DFT results

BaLaSi4 (P2/m) / PBEsol / ρ 4.735 g/cc / average nearest-neighbor distance ⟨d<sub>NN</sub>⟩ 2.639 angstrom / lattice constant a 4.688 angstrom / b-axis lattice constant 4.047 angstrom / unit-cell edge length c 7.183 angstrom / ∠(a, c) of the conventional cell 90.09 degrees
Al<sub>2</sub>BiScO<sub>6</sub> (P-3m1) / r2SCAN / ρ 5.824 g/cc / average nearest-neighbor distance ⟨d<sub>NN</sub>⟩ 1.936 angstrom / lattice constant a 3.339 angstrom / unit-cell edge length c 11.93 angstrom / average Sc-site bond length (6 nearest neighbors) 2.153 angstrom
Ti2CdSi (Imma) / PBEsol / ρ 6.162 g/cc / average nearest-neighbor distance ⟨d<sub>NN</sub>⟩ 2.692 angstrom / lattice constant a 7.786 angstrom / b-axis lattice constant 7.928 angstrom / unit-cell edge length c 8.250 angstrom
diamond cubic Si (Fd-3m) / PBE / ρ 2.273 g/cc / average nearest-neighbor distance ⟨d<sub>NN</sub>⟩ 2.371 angstrom / lattice constant a 5.475 angstrom / closest interatomic contact involving silicon 2.371 angstrom; vs experimental value: density = 2.329 g/cm³ (diamond, 300 K), a = 5.43 Å (diamond, 300 K)
MnCsP (P4/nmm), (100)-layered antiferromagnetic order / PBEsol / ρ 3.863 g/cc / average nearest-neighbor distance ⟨d<sub>NN</sub>⟩ 2.696 angstrom
ordered Ge<sub>0.5</sub>Sn<sub>0.5</sub>O (P4mm) / rev-vdW-DF2 / ρ 5.790 g/cc / average nearest-neighbor distance ⟨d<sub>NN</sub>⟩ 2.136 angstrom / lattice constant a 3.724 angstrom / unit-cell edge length c 4.619 angstrom / average Ge-site bond length (4 nearest neighbors) 2.106 angstrom
WVS2Se2 (P3m1) / PBE+D3(BJ) / ρ 6.939 g/cc / average nearest-neighbor distance ⟨d<sub>NN</sub>⟩ 2.417 angstrom / lattice constant a 3.220 angstrom / unit-cell edge length c 12.17 angstrom / average W-site bond length (6 nearest neighbors) 2.471 angstrom
Mg4ZrSnO8 (F-43m) / PBEsol / ρ 4.538 g/cc / average nearest-neighbor distance ⟨d<sub>NN</sub>⟩ 2.006 angstrom / lattice constant a 8.604 angstrom / average Zr-site bond length (4 nearest neighbors) 1.974 angstrom
cubic ZrBaO<sub>3</sub>, initial space group Amm2 / PBEsol / ρ 6.285 g/cc / average nearest-neighbor distance ⟨d<sub>NN</sub>⟩ 2.263 angstrom / lattice constant a 4.181 angstrom / closest interatomic contact involving zirconium 2.090 angstrom; vs experimental value: density = 6.26 g/cm³ (pycnometry), a = 4.195 Å (cubic perovskite, powder, XRD Rietveld refinement)
AsGa<sub>2</sub>AlN<sub>4</sub> (P-42m) / PBEsol / ρ 5.106 g/cc / average nearest-neighbor distance ⟨d<sub>NN</sub>⟩ 1.949 angstrom / lattice constant a 4.605 angstrom / unit-cell edge length c 4.561 angstrom / average As-site bond length (4 nearest neighbors) 2.115 angstrom
BaVSb2 (I4/mmm) / PBEsol / ρ 6.348 g/cc / average nearest-neighbor distance ⟨d<sub>NN</sub>⟩ 2.968 angstrom / lattice constant a 4.225 angstrom / unit-cell edge length c 25.31 angstrom / average V-site bond length (4 nearest neighbors) 2.712 angstrom
ZnGeN2 (P-6m2) / PBE+D3(BJ) / ρ 5.318 g/cc / average nearest-neighbor distance ⟨d<sub>NN</sub>⟩ 1.879 angstrom / lattice constant a 3.254 angstrom / unit-cell edge length c 5.653 angstrom / average Ge-site bond length (3 nearest neighbors) 1.879 angstrom